DFT results

| compound | symmetry | case | method | remark | result | measured |
|---|---|---|---|---|---|---|
| ordered Si$_{0.125}$Ge$_{0.875}$ | #115 | under 4 GPa pressure | Tersoff (force field) | - | lowest Γ-point phonon frequency excluding acoustic modes (imaginary reported as negative) 101.9 1/cm | - |
| As$_{2}$RbTa | #122 | - | GGA-PBEsol | without LO-TO splitting | top zone-centre optical mode 305 1/cm | - |
| Zr2SSe2Te | Cm | -0.5% uniaxial strain along [010] | r²SCAN+D3(BJ) | without LO-TO splitting | top zone-centre optical mode 301 1/cm | - |
| AsISe | #11 | - | r²SCAN+D3(BJ) | - | V/N 30.5 A^3/atom | AsISe (P21/c): volume = 30.09 Å³/atom (diffraction) |
| Fr2NbSeI5 | I4mm | - | GGA-PBEsol | - | V/N 40.5 A^3/atom | - |
| Ge$_{8}$PbSi$_{3}$ | #156 | - | r2SCAN meta-GGA | - | E$_{f}$ 0.12 eV/atom | - |
| Au2Ag8InSb | C2/m | - | r2SCAN meta-GGA | - | calculated density 11.28 g/cm³; mean distance to the closest neighbouring atom 2.906 Å; interaxial angle β in the conventional cell 107.7 degrees; average distance between In and its 12 nearest neighbours 2.977 Å; average distance between Sb and its 12 nearest neighbours 2.990 Å | - |
| CsFr$_{3}$H$_{4}$Pt$_{2}$ | #38 | ε$_{biax}$ = -1.5% in the (100) plane | GGA-PBEsol | - | E$_{strain}$ 1.544 meV/atom; mean in-plane stress (negative in compression) -0.673 GPa | - |